Crystal; Space group; Case; Functional; Remark; Volume [Å³/atom]; experimental value
LaPd0.75V0.25O3; P2_1/c; random solid solution; r2SCAN+U; The cell didn't keep the structure that is given, since it was strained by 6%, so its values are those of a distorted form; 13.4; -
Cu0.75Ag1.25CdGeS4; Pmn2_1; random solid solution; r2SCAN; -; 21.7; -
wurtzite-derived BeSiN2; -; -; r2SCAN; -; 8.3; volume = 8.36 Å³/atom (diffraction)
NiCr2O4; Ima2; -; r2SCAN+U; -; 10.3; NiCr2O4 (I41/amd): volume = 10.07 Å³/atom (diffraction)
LuNi0.875V0.125O3; Pnma; random solid solution; r2SCAN+U; -; 10.5; -
Cu2Zn0.75Mn0.25SiSe4; Pmn2_1; random solid solution; r2SCAN; -; 21.3; -
Al0.117In0.883N; P6_3mc; random solid solution; r2SCAN; -; 14.9; -
Ti2.5V2.5Se4; I4/m; random alloy; r2SCAN; -; 18.6; -
ZrSi0.1Ge0.9O4; I4_1/a; random solid solution; r2SCAN; -; 10.4; -
Sn0.25Mo0.75O2; P4_2/mnm; random solid solution; r2SCAN+U; -; 11.7; -
L21 ScCu2In; -; -; r2SCAN; -; 16.1; volume = 16.09 Å³/atom (diffraction)
Mg0.246Ca0.754S; Fm-3m; random alloy; r2SCAN; -; 21.8; -
Bi0.429Sb3.571GeTe7; P-3m1; random alloy; r2SCAN+rVV10; -; 31.9; -
Y0.75La0.25ScO3; Pnma; random solid solution; r2SCAN; -; 12.5; -
trigonal Sr2Cu3; P-3m1; -; r2SCAN+rVV10; -; 26.4; -
MgBi1.5Ta0.5O6; P4_2/mnm; random solid solution; r2SCAN; -; 12.4; -
La1.5Y0.5O3; Ia-3; random solid solution; r2SCAN; -; 17.5; -
triclinic C4H6Ag2Mo4N6O13; P-1; -; r2SCAN+rVV10; -; 11.4; -
Nb0.75Mo0.25; Im-3m; random alloy; r2SCAN; -; 17.3; -
Sb0.533Bi1.467Te3; R-3m; random solid solution; r2SCAN+rVV10; -; 34.5; -
TiNbC2; R-3m; -; r2SCAN; -; 10.7; -
rhombohedral GeAs2Te4; R-3m; -; r2SCAN+rVV10; -; 27.5; -
Ba6Rh2Cu; C2/m; -; r2SCAN+rVV10; -; 42.6; -
Sc1.25Ti3.75Ge3; P6_3/mcm; random solid solution; r2SCAN; -; 16.9; -
orthorhombic Ba2PdF6; Cmce; -; r2SCAN; -; 18.2; volume = 18.02 Å³/atom (diffraction)
Cr0.5Mn1.5B; I4/mcm; random solid solution; r2SCAN; -; 9.4; -
ZrC0.733N0.267; Fm-3m; random alloy; r2SCAN; -; 12.8; -
KZnSb; P63/mmc; -; r2SCAN+rVV10; -; 30.4; volume = 31.24 Å³/atom (diffraction)
triclinic RuSi4P4; P1; -; r2SCAN; -; 16.8; -
CuAu2InO6; C2/c; -; r2SCAN+rVV10; -; 12.7; -
tetragonal BaGe2P2; P4_2mc; -; r2SCAN; -; 25.1; volume = 24.66 Å³/atom (diffraction)
Th3P4-type Nd3S4; -; -; r2SCAN; -; 22.6; volume = 22.13 Å³/atom (diffraction)